DFT results

| compound | symmetry | method | volume [Å³ per atom] | experiment |
|---|---|---|---|---|
| monoclinic LaSBr | P2_1/c, monoclinic | DFT (r2SCAN) | 30.1 | - |
| orthorhombic TiP2S6 | Fdd2, orthorhombic | DFT (r2SCAN) | 26.4 | volume 24.13 Å³/atom (diffraction) |
| rhombohedral NaSmS2 | R-3m, rhombohedral | vdW-DF-cx | 23.4 | - |
| SrMn2H6 | Imma | DFT (r2SCAN) | 10.2 | - |
| hexagonal Li3B2I | P6_3/mmc, hexagonal | DFT (r2SCAN) | 22.2 | - |
| tetragonal LiCoAsO4 | I-42d, tetragonal | r2SCAN+U | 9.9 | - |
| KCuMnS2 | Cccm | DFT (r2SCAN) | 20.3 | - |
| rhombohedral Ti3Zn2B5 | R-3m, rhombohedral | DFT (PBE) | 10.5 | - |